Crystal, Space group, System, Functional, Remark, Volume per atom [Å^3/atom], lab value
Ta₂O₅, Pmmn, under 10 GPa, PET-OMat-S (machine-learned potential), -, 13.5, Ta2O5 (Pmmm) at ambient pressure: volume 12.73 Å³/atom (diffraction)
Ba, Im3̄m, "(001) biaxial strain, ε = +3%", LDA, -, 55.6, "unstrained Ba (Im-3m): volume 63.44 Å³/atom (300 K, diffraction)"
HfSb₂, I4/mmm, -, optB88-vdW, -, 24.0, HfSb2 (Pnnm): volume 24.00 Å³/atom (diffraction)
Sc₂CuPd, Fm3̄m, -, SCAN, -, 17.3, -
scheelite-type ScVO₄, -, "(110) biaxial strain, ε = -1%", r²SCAN, -, 10.3, "unstrained ScVO4 (I41/amd): volume 11.79 Å³/atom (296 K, diffraction)"
Ba₂Sr₄Se₃Te₃, C2/m, -, GGA-PBEsol, -, 34.7, -
Na₃AuO, Pm3̄m, -, BLYP+D3(BJ), -, 17.5, -
rutile VO2, P42/mnm, -, PET-OMat-S (machine-learned potential), doubtful: it relaxed to a cell whose proportions differ from the given one's by over 8%, 10.3, volume 9.77 Å³/atom (diffraction)
MnFeIn₂, P4/mmm, -, HISS, doubtful: it relaxed to a cell whose proportions differ from the given one's by over 8%, 18.8, -
Na2GeBr2Cl2, Cmmm, -, TM, -, 25.8, -
C, Fd-3m, -0.5% uniaxial strain along [110], AIREBO (force field), -, 5.6, "unstrained C (Fd-3m): volume 5.67 Å³/atom (313 K, diffraction)"
SrO, P6₃/mmc, -, GGA-PBEsol, -, 20.0, SrO (Fm-3m): volume 17.18 Å³/atom (diffraction)